At the SCAN level, FeB-type titanium monosilicide (Pnma) shows a heat of formation of -0.77 eV/atom. As measured, it has a formation enthalpy of -159 kJ/mol, or -0.824 eV/atom.
According to vdW-DF2, chalcostibite copper antimony disulfide (remark: without LO-TO splitting) has a highest phonon wavenumber at q = 0 (without LO–TO splitting) of 292 cm-1. When CuSbS2 (chalcostibite, Pnma) is measured, the highest zone-centre phonon is 335 cm⁻¹ (film, Raman).
According to rev-vdW-DF2, half-Heusler MnIrSn has a Mn spin magnetic moment m_s of 3.45 Bohr magnetons.
At the r2SCAN-L level, monoclinic copper(II) fluoride shows a Cu spin magnetic moment m_s of 0.69 Bohr magnetons. In the lab, it shows an ordered moment of 0.75 μB (monoclinic distorted rutile, for Cu, neutron powder diffraction).
According to vdW-DF3-opt2, hcp Dy (P63/mmc) has a longitudinal sound speed c_l of 2.95 km s⁻¹, a shear wave velocity of 1.70 km s⁻¹ and a Debye temp. of 180 K. In the lab, it shows a longitudinal speed of sound of 3.07 km/s, a transverse speed of sound of 1.78 km/s and a Debye temperature of 183 K (low-temperature limit).
At the revPBE+D3 level, Dy3Ga5O12 garnet (remark: 4f levels left out) shows a calculated E_g^dir of 3.49 eV.
At the r2SCAN+U level, rock-salt vanadium monoxide shows a heat of formation of -2.12 eV/atom. In the lab, it shows a formation enthalpy of -431.8 kJ/mol (face-centred cubic, 298 K).
According to PET-OMat (a learned potential that was trained on PBE), at its own relaxed structure and not DFT's, dinickel boride (Ni2B) (I4/mcm) has a heat of formation of -0.28 eV/atom. Measurements on it find a formation enthalpy of -63.8 kJ/mol (tetragonal, 298 K).